Compound, Space group, Case, Theory, Remark, Result, experiment
beta-ZnMoO4, -, under uniaxial strain of +3% in the [001] direction, GGA-PBEsol, -, lowest zone-centre optic mode frequency (negative when imaginary) 83.85 cm-1, -
Cs4Au2SbAs, Amm2, -, GGA-PBEsol, -, V/N 37.7 Å^3/atom, -
NaH, P6_3/mmc, -, PET-OMAD-S (machine-learned potential), -, V/N 13.9 Å^3/atom, NaH (Fm-3m): volume = 14.53 Å³/atom (diffraction)
ReRh2, Cmcm, under 5 GPa, GGA-PBEsol, -, V/N 13.5 Å^3/atom, -
In5AlSb6, R3, -, GGA-PBEsol, -, V/N 33.6 Å^3/atom, -
HgZnSe2, P-4m2, under 6 GPa, r²SCAN, -, lattice parameter a 4.039 angstrom; lattice constant c 5.847 angstrom; volumetric mass density 7.381 g/cc; average nearest-neighbor distance ⟨d_NN⟩ 2.448 angstrom; distance from selenium to the closest atom in its first coordination shell 2.399 angstrom; maximum first-shell bond length around selenium 2.594 angstrom, -
Ba6Se3TeS2, C2/m, (001) plane strained biaxially by -3%, PET-OMat-S (machine-learned potential), -, V/N 35.8 Å^3/atom, -
wurtzite CdO, P6_3mc, (10-10) plane strained biaxially by +4.5%, DFT-LDA, -, lowest zone-centre optic mode frequency (negative when imaginary) 48.60 cm-1, -
BaAsH, P2_1/m, -, GGA-PBEsol, -, m_e* 0.40 mₑ, -
SrLaCu2P2, P-3m1, -, PET-OMAD-S (machine-learned potential), without LO-TO splitting, maximum zone-center phonon frequency (no LO-TO splitting) 288 cm-1, -
YCo2Ge2, I4/mmm, (001) plane strained biaxially by -1.5%, DFT-LDA, -, V/N 14.7 Å^3/atom, -
Cu2InAlSe4, I-4, -, rSCAN, -, calculated minimum vertical band gap 0.678 eV, -
ReMo2S3Se2Te, Cm, -, vdW-DF3-opt1, -, DOS near E_F (about ±0.4 eV) 0.507 states/eV per atom, -
K2PbSe2O8, R-3m, -, HSE06+BSE, -, electron–hole binding energy of the lowest direct excitonic state 1.529 eV; first bright exciton energy E_X 4.154 eV; index of refraction n at a wavelength of 589 nm accounting for electron-hole attraction 1.913, -
BaSrSi, F-43m, -, PET-OMat-S (machine-learned potential), -, longitudinal sound speed in the polycrystalline material 3.377 km s⁻¹; transverse sound velocity v_t of the polycrystalline aggregate 1.874 km s⁻¹; Debye temperature from elastic wave velocities 181.5 K, -
Rh2B3, P63/mmc, -, GGA-PBEsol, -, DOS near E_F (about ±0.2 eV) 0.454 states/eV per atom; polycrystalline shear modulus in the Voigt-Reuss-Hill approximation 87.92 GPa; Young's modulus (Voigt–Reuss–Hill average) 238.4 GPa; C11 313.5 GPa; C12 209.0 GPa; C13 248.8 GPa, -
CaLaSe2, R-3m, -, SevenNet-l3i5 (machine-learned potential), -, bulk elastic modulus 55 GPa, -
MgPbSnSe3, P3m1, -, PET-MAD-S 1.6 (machine-learned potential), without LO-TO splitting, maximum zone-center phonon frequency (no LO-TO splitting) 235 cm-1, -
Ti2AgNiAl2, P-6m2, -, HISS, -, calculated energy band gap 0.00 eV, -
TaMo2, P4/nmm, -, GGA-PBEsol, -, electron-phonon resistivity at 300 K 4.9 μΩ·cm, -
Fe2Ni3Pd, P4/mmm, -, HSE, doubtful: it relaxed to a cell whose proportions differ from the given one's by over 8%, V/N 12.4 Å^3/atom, -
MgNaAgSnS4, I-4, -, GGA-PBEsol, doubtful: the cell and its end members may not have kept one structure, MgAg2SnS4–MgNa2SnS4 mixing energy (I-4 endmembers as reference) 19.72 meV atom⁻¹, -
LuTaO4, Cmc21, on the lattice of LaTaO4, HSE, -, calculated minimum vertical band gap 5.372 eV, -
ZrTiHfS6, Cm, -, r²SCAN+D3(BJ), -, mean distance between the hafnium site and the 6 closest atoms 2.529 angstrom, -
MgZn3O4, Cmmm, -3.6% uniaxial strain along [100], r²SCAN, -, strain energy 9.456 meV atom⁻¹; applied uniaxial stress (σ > 0 for tension) -8.958 GPa, -
Nd2BiO2, I4/mmm, -, HSEsol, -, magnetization M 1.25 μ_B/atom, -
LaLuCu2O4, P-3m1, -, r²SCAN, -, V/N 16.4 Å^3/atom, -
Mg2CdSc6Zn3, Cmmm, -, rVV10, -, calculated energy band gap 0.00 eV, -
MoCu4Al, Cmmm, -, MS-PBEl, -, calculated energy band gap 0.00 eV, -
TeP2O6F2, P-3, -, HSE06+BSE, -, electron–hole binding energy of the lowest direct excitonic state 0.908 eV; first bright exciton energy E_X 4.227 eV; index of refraction n at a wavelength of 589 nm accounting for electron-hole attraction 1.918, -
SnMn2S6, P-3m1, in the unit cell of TiMn2S6, r²SCAN, -, highest spin moment of any atom 3.186 μ_B, -
NiGaSn, F-43m, -, r²SCAN, without LO-TO splitting, maximum zone-center phonon frequency (no LO-TO splitting) 204 cm-1, -